Calculated properties

Calculations on Ba1 Cu1 Ga1 Pd1 (R3m, no. 160) with PET-OMAD-S (machine-learned potential) yield an atomic volume of 22.7 Å³ per atom.
Calculations on NbZn2Ga (P4/mmm) (-1.5% uniaxial strain along [100]) with HSE06 hybrid DFT yield a lowest Γ-point phonon frequency excluding acoustic modes (imaginary reported as negative) of 154.1 cm-1.
Calculations on rutile SnO₂ (P4₂/mnm, no. 136) (uniaxially strained by -3% along [001]) with MACE-MPA-0 (machine-learned potential) yield an atomic volume of 12.4 Å³ per atom. Measurements on unstrained SnO2 (P42/mnm) find a volume of 11.91 Å³/atom (diffraction).
Calculations on Pt2CdAl (P4/mmm) (on the lattice of Pt2CdZn) with r2SCAN meta-GGA yield a basal-plane resistivity scaling figure of merit (ρ_0λ) of 14.53 10⁻¹⁶ Ω m² and a ρ_0λ along c of 10.64 10⁻¹⁶ Ω m².
Calculations on Ge3 Pt2 Zr1 (Pm, no. 6) with PET-OMat-S (machine-learned potential) (remark: doubtful: it relaxed to a cell whose proportions differ from the given one's by over 8%) yield a lowest Γ-point phonon frequency excluding acoustic modes (imaginary reported as negative) of 58.53 cm-1.
With BLYP, we obtain for O2 Sc1 (C2/m, no. 12) (uniaxial [100] strain of +3%, laterally clamped) an E(ε) − E(0) of 8.873 meV atom⁻¹ and a uniaxial stress σ (positive in tension) of 8.665 GPa.
Calculations on kesterite MgCu₂SnSe₄ with DFT (PBEsol) yield an atomic volume of 23.6 Å³ per atom.
Calculations on Ag1 Cu1 Mg1 Y1 (F4̄3m, no. 216) with DFT (PBEsol) yield a C44 of 21.68 GPa, a direction-averaged Drude plasma frequency of 5.466 eV, an orientation-averaged ρλ product of 9.697 10⁻¹⁶ Ω m², a Poisson's ratio (Hill) of 0.376, a longitudinal acoustic velocity (polycrystalline average) of 4.091 km s⁻¹ and a S-wave velocity of the polycrystalline material of 1.824 km s⁻¹.
Calculations on Na2 Sb1 Sc1 Se4 (P2/m, no. 10) with MACE-MPA-0 (machine-learned potential) yield an atomic volume of 25.0 Å³ per atom.
With PET-OMAD-S (machine-learned potential), we obtain for Ag2 Hf1 In1 (Fm3̄m, no. 225) an isotropic shear modulus μ (Hill approximation) of 24.77 GPa, a Young's modulus (Voigt–Reuss–Hill average) of 69.25 GPa, a C11 of 119.8 GPa, a C12 of 109.3 GPa, a C44 of 59.79 GPa and a Poisson's ratio (Hill) of 0.398.
Calculations on anatase TiO₂ (I4₁/amd, no. 141) (uniaxially strained by +1.6% along [001]) with r2SCAN meta-GGA yield an average transverse strain of -0.471 %.
With DFT-LDA, we obtain for Ag1 Mg4 Sc1 (P4/mmm, no. 123) a D(E) averaged from about 0.2 eV below to about 0.2 eV above E_F of 0.718 states/eV per atom.
Calculations on Be4 Cs1 P3 (P4/mmm, no. 123) with LAK yield an electron effective mass m* of 0.27 m_0.
Calculations on Ba2 Ga1 Si1 Zn2 (P6̄m2, no. 187) with r2SCAN meta-GGA yield an atomic volume of 27.8 Å³ per atom.
Calculations on H4 K1 N1 S4 W1 (I4̄, no. 82) with rVV10 yield an atomic volume of 19.6 Å³ per atom.
With DFT (PBEsol), we obtain for Cl1 H1 O1 Rb2 (P2₁/m, no. 11) a static ε_r of 7.0.